Simulation summary

compound	space group	system	method	remark	result	experiment
La$_{4}$AgZn$_{2}$Al	No. 12	-	r2SCAN	-	mean nearest-neighbour (NN) distance of silver for a coordination number of 8 3.282 Å	-
W$_{4}$MnCr$_{7}$Ge$_{2}$Si$_{2}$	No. 42	-	HSEsol	-	computed bandgap energy 0.00 eV	-
Pb$_{2}$FeBiO$_{6}$	No. 12	(010) surface plane, film thickness 5.7 Å	r2SCAN+rVV10	not the ground state	ionisation energy 5.77 eV	-
B19 TiPt	Pmma	-	r2SCAN	-	DOS within ~0.2 eV of E$_{F}$ 0.860 states/eV per atom; average v$_{F}$ 3.774 10⁵ m/s	-
NaPbIrH6	F-43m	Mn substituting for Ir, 1 in 4	r2SCAN	doubtful	max. atomic spin moment m$_{s}$ 1.800 Bohr magnetons	-
Y$_{5}$Ni$_{2}$As	No. 69	neutral yttrium vacancy defect (3-fold site), calculated in a cell of 32 atoms	HSEsol	-	DOS within ~0.4 eV of E$_{F}$ 0.622 states/eV per atom	-
Cs$_{3}$RhF$_{6}$	No. 148	rubidium-for-cesium substitution (site 1 of 2), 1/9 substitution	MACE-MPA-0 (machine-learned potential)	-	substitution energy E$_{sub}$ -0.13 eV	-
Sr2ZnAsBi	Cmc21	-	PET-OMat-S+D3(BJ) (machine-learned potential)	-	formation energy per atom -0.81 eV per atom	-
VCu$_{3}$O$_{6}$	No. 36	(100) surface plane, film thickness 7.9 Å	LDA	doubtful: it includes the strain energy of another functional's geometry	surface energy per unit area 0.42 J/m²	-
Zr3NbGa2C2	P3m1	neutral Ga vacancy (next to 6 Ga, 3 Nb and 3 Zr), 32-atom cell	OFR2	-	DOS within ~0.4 eV of E$_{F}$ 0.458 states/eV per atom	-
CaYAgAl	No. 216	neutral yttrium vacancy defect, 32-atom simulation cell, with respect to the elemental phases	r2SCAN-L	doubtful: it includes the strain energy of another functional's geometry	defect formation enthalpy ΔH$_{f}$ 2.34 eV	-
FrAlGe	No. 129	-	PET-MAD-S 1.6 (machine-learned potential)	doubtful: it relaxed to a cell whose proportions differ from the given one's by over 8%	lowest optical phonon frequency at Γ (imaginary shown as negative) 28.41 cm^-1	-
Ba2SnBi2	P4/mbm	neutral H interstitial, 30-atom cell	r2SCAN	-	DOS within ~0.4 eV of E$_{F}$ 0.428 states/eV per atom	-
Fe3Ge	Fm-3m	Co substituting for Ge, 1 in 8	r2SCAN+rVV10	-	substitution energy E$_{sub}$ -0.41 eV	-
Sc$_{4}$Pt$_{2}$AuAg	No. 166	-	HISS	-	DOS within ~0.2 eV of E$_{F}$ 0.440 states/eV per atom	-
YbIr	-	slab model of the (110) surface, approximately 12 Å thick, with Ag on the outermost Ir sites	HSE06	-	electron work function 3.22 eV	-
PdPtGe	No. 186	-	r2SCAN	-	DOS within ~0.4 eV of E$_{F}$ 0.319 states/eV per atom	-
Nb$_{3}$Mo$_{4}$	No. 160	neutral molybdenum antisite on the niobium site (site 3 of 3), calculated in a cell of 28 atoms	PBEsol	-	DOS within ~0.4 eV of E$_{F}$ 0.544 states/eV per atom	-
Co$_{5}$NiCu	No. 160	-	PBEsol	without LO-TO splitting	maximum zone-center phonon frequency (no LO-TO splitting) 294 cm^-1	-
FePt$_{2}$Zn	No. 123	(110) surface plane, film thickness 5.9 Å	HSE06	doubtful	electron work function 4.82 eV	-
NaRhS$_{2}$	No. 164	(11$\bar{2}$0) surface plane, film thickness 7.2 Å	r2SCAN	-	EA 4.22 eV	-
FeCoZn	No. 107	(110) surface plane, film thickness 10.1 Å	HSE06	-	computed bandgap energy 0.00 eV	-
PdNi$_{5}$Te$_{8}$	No. 216	-	PBEsol+DMFT	-	largest lasting magnetic moment of any d shell in the paramagnetic regime 0.091 Bohr magnetons; largest instantaneous d-electron local moment 1.016 Bohr magnetons; quasiparticle mass enhancement factor m*/m$_{b}$ 1.207	-
CaB2N4H16	C2/m	Cd substituting for B, 1 in 6	HSE06+D3(BJ)	-	computed largest eigenvalue gap in the neighborhood of the Fermi level 2.697 eV; computed HOMO-LUMO energy gap ΔE$_{HL}$ 2.344 eV; net μ$_{spin}$ per cell 1 Bohr magnetons; max. atomic spin moment m$_{s}$ 0.191 Bohr magnetons	-
Bi$_{3}$O$_{4}$Br	No. 123	neutral interstitial bismuth, 32-atom simulation cell, with respect to the elemental phases	vdW-DF2	doubtful: it includes the strain energy of another functional's geometry	defect formation enthalpy ΔH$_{f}$ 7.36 eV	-
Ti$_{6}$N	No. 12	hafnium-for-titanium substitution, 1/24 substitution	r2SCAN	-	lattice constant a 5.127 Å; lattice constant b 8.914 Å; lattice parameter c 4.768 Å; ⟨d$_{NN}$⟩ at the dopant site 2.183 Å; ΔV$_{atom}$/V$_{atom}$ 1.208 %	-
zinc-blende HgTe	-	silicon-for-tellurium substitution, 1/27 substitution	r2SCAN	-	substitution energy E$_{sub}$ 1.94 eV	-
kullerudite (NiSe$_{2}$)	-	-	PBEsol	-	DOS within ~0.4 eV of E$_{F}$ 0.638 states/eV per atom	-
ZnAs2	P21/c	Tl substituting for Zn (site 2 of 2), 12.5% Tl	HSE06	-	computed largest eigenvalue gap in the neighborhood of the Fermi level 0.628 eV; computed HOMO-LUMO energy gap ΔE$_{HL}$ 0.000 eV	undoped ZnAs2 (P21/c): band gap = 1.05 eV (a direct gap, at an unstated temperature, from exciton absorption spectra)
Cd5Zn2S6Se	R3m	neutral Zn-on-Cd antisite (site 3 of 5), 42-atom cell, from the pure elements	LDA	doubtful: it includes the strain energy of another functional's geometry	defect formation enthalpy ΔH$_{f}$ -0.30 eV	-
Nb8Fe2PdSb4	C2	Ti substituting for Nb, 1 in 16	r2SCAN	-	DOS within ~0.4 eV of E$_{F}$ 0.701 states/eV per atom	-
Hf$_{8}$Ni$_{6}$CuAu	No. 8	-	r2SCAN+rVV10	doubtful: it includes the strain energy of another functional's geometry	mixing energy relative to Hf$_{4}$Ni$_{3}$Au and Hf$_{4}$Ni$_{3}$Cu in the Pm structure -0.565 meV atom⁻¹	-